{"formula": "LaSc4", "sg": "I4/mmm, no. 139", "xc": "LDA", "calculated band gap [eV]": 0.0}
{"formula": "Mg3BeSeTe3", "sg": "Pmm2", "xc": "HSE06", "density [g/cm³]": 3.918, "mean distance to the nearest neighbour [Å]": 2.524, "lattice constant a [Å]": 4.288, "lattice constant b [Å]": 8.644, "lattice constant c [Å]": 6.217, "mean distance from the Mg site to its 4 nearest neighbours [Å]": 2.716}
{"formula": "Ti2VSi3", "sg": "Amm2, no. 38", "case": "pressure: 12 GPa", "xc": "r2SCAN", "volume [Å³/atom]": 13}
{"formula": "YPtAu2", "sg": "I4/mmm, no. 139", "xc": "BEEF-vdW", "volume [Å³/atom]": 20}
{"formula": "AlB2-type ScZn2", "xc": "r2SCAN", "transverse speed of sound in a polycrystal [km/s]": 3.268, "elastic Debye temperature [K]": 417.7}
{"formula": "TeICl", "sg": "P1, no. 1", "xc": "GW (G0W0@HSE06)", "calculated band gap [eV]": 1.7}
{"formula": "Cd2GeSe4", "sg": "I-42m, no. 121", "case": "+0.8% equibiaxial strain in (001)", "xc": "PBEsol", "remark": "without LO-TO splitting", "highest zone-center phonon [cm-1]": 277}
{"formula": "ZrSe", "sg": "P63mc, no. 186", "xc": "PBEsol", "density [g/cm³]": 6.147, "mean distance to the nearest neighbour [Å]": 2.609, "lattice constant a [Å]": 3.503, "lattice constant c [Å]": 8.653, "shortest distance from Zr to another atom [Å]": 2.609}
{"formula": "SrSb2SnO6", "sg": "R3, no. 146", "case": "pressure: 4 GPa", "xc": "PET-MAD-S 1.6 (machine-learned potential)", "volume [Å³/atom]": 15}
{"formula": "PdInSb", "sg": "P3m1", "xc": "SevenNet-l3i5 (machine-learned potential)", "remark": "doubtful: it relaxed to a cell whose proportions differ from the given one's by over 8%", "shear modulus (Hill average) [GPa]": 5.76, "Young's modulus (Hill average) [GPa]": 16.86, "elastic constant C11 [GPa]": 78.61, "elastic constant C12 [GPa]": 71.29, "elastic constant C13 [GPa]": 79.49, "elastic constant C33 [GPa]": 107.7}
{"formula": "ZrPd", "sg": "P4/nmm, no. 129", "xc": "HSE06", "formation energy [eV/atom]": -0.7, "experiment": "ZrPd (Cm): formation enthalpy = -122.6 kJ/mol (high-temperature mixing calorimetry at 1400 K)"}
{"formula": "NbCoRuSi2", "sg": "I-4m2, no. 119", "xc": "TM", "calculated band gap [eV]": 0.0}
{"formula": "Cd3Ga2", "sg": "P-3m1, no. 164", "xc": "PBEsol", "density of states within about 0.2 eV of the Fermi level [states/eV per atom]": 0.327, "elastic constant C11 [GPa]": 59.50, "elastic constant C12 [GPa]": 51.81, "elastic constant C13 [GPa]": 37.22, "elastic constant C33 [GPa]": 75.96, "elastic constant C44 [GPa]": 1.42}
{"formula": "Cu3InSb2", "sg": "I4/mmm, no. 139", "xc": "HSE06", "density of states within about 0.2 eV of the Fermi level [states/eV per atom]": 0.337}
{"formula": "FeCoPt2", "sg": "P4/mmm, no. 123", "xc": "HSE12s", "density of states within about 0.4 eV of the Fermi level [states/eV per atom]": 0.310, "spin polarisation near the Fermi level [%]": -46.10, "largest spin moment on one atom [μB]": 3.843}
{"formula": "antiperovskite K3AuO", "xc": "BLYP+D3(BJ)", "calculated band gap [eV]": 0.4}
{"formula": "ordered AlAs0.25Sb0.75", "sg": "P3m1, no. 156", "xc": "WC", "remark": "doubtful: it includes the strain energy of another functional's geometry", "formation energy [eV/atom]": -0.2}
{"formula": "WZ AlAs", "case": "-2.4% uniaxial deformation along [0001]", "xc": "HSE06", "calculated smallest direct gap [eV]": 2.268, "experiment": "unstrained AlAs (cubic, F-43m): smallest direct gap = 2.95 eV"}
{"formula": "NbVB2", "sg": "Amm2", "xc": "LDA", "formation energy [eV/atom]": -0.8}
{"formula": "AlGa3S2Se4", "sg": "Cm, no. 8", "xc": "HSE06", "remark": "without LO-TO splitting", "highest zone-center phonon [cm-1]": 481}
{"formula": "CsNaLiTaS4", "sg": "I-4", "case": "at 1 GPa", "xc": "HSE06", "volume [Å³/atom]": 27}
{"formula": "ScTiInAl", "sg": "I4/mmm, no. 139", "xc": "LDA", "magnetic moment [μB/atom]": 0.0}
{"formula": "Ti2Si", "sg": "P-62m", "xc": "PBEsol", "resistivity from phonons at 300 K (in the basal plane) [μΩ cm]": 66.03, "resistivity from phonons at 300 K (along c) [μΩ cm]": 12.85, "electron-phonon coupling constant λ": 0.170, "electrons' mean free path at 300 K [nm]": 8.355}
{"formula": "Y2Ga2Se", "sg": "R-3m, no. 166", "xc": "PET-OMat-S (machine-learned potential)", "remark": "without LO-TO splitting", "highest zone-center phonon [cm-1]": 255}
{"formula": "TeI3", "sg": "Cm, no. 8", "xc": "r2SCAN+D3(BJ)", "remark": "without LO-TO splitting", "highest zone-center phonon [cm-1]": 179}
{"formula": "Mg2ZrO4", "sg": "Imma, no. 74", "xc": "PBEsol", "remark": "doubtful", "hole mass (harmonic mean over directions) [m_e]": 1.782}
{"formula": "Mo3CuAl2", "sg": "Amm2, no. 38", "xc": "HSE12+SOC", "calculated band gap [eV]": 0.0}
{"formula": "Nb2BC", "sg": "Amm2", "xc": "r2SCAN", "remark": "without LO-TO splitting", "highest zone-center phonon [cm-1]": 603}
{"formula": "In3Ga5Se5S3", "sg": "P3m1", "case": "+1.5% biaxial strain in the (0001) plane", "xc": "r2SCAN+D3(BJ)", "volume [Å³/atom]": 26}
{"formula": "half-Heusler ZrRhBi", "xc": "optB88-vdW", "remark": "doubtful", "electron effective mass [m_e]": 0.72}
{"formula": "YMoN3", "sg": "Ama2, no. 40", "xc": "PET-OMat-S (machine-learned potential)", "lowest optical phonon at the zone centre (negative if imaginary) [cm⁻¹]": 72.91}
{"formula": "Hf2SnS3Se3", "sg": "P3m1", "case": "+1.5% biaxial strain in the (0001) plane", "xc": "rVV10", "remark": "without LO-TO splitting", "highest zone-center phonon [cm-1]": 315}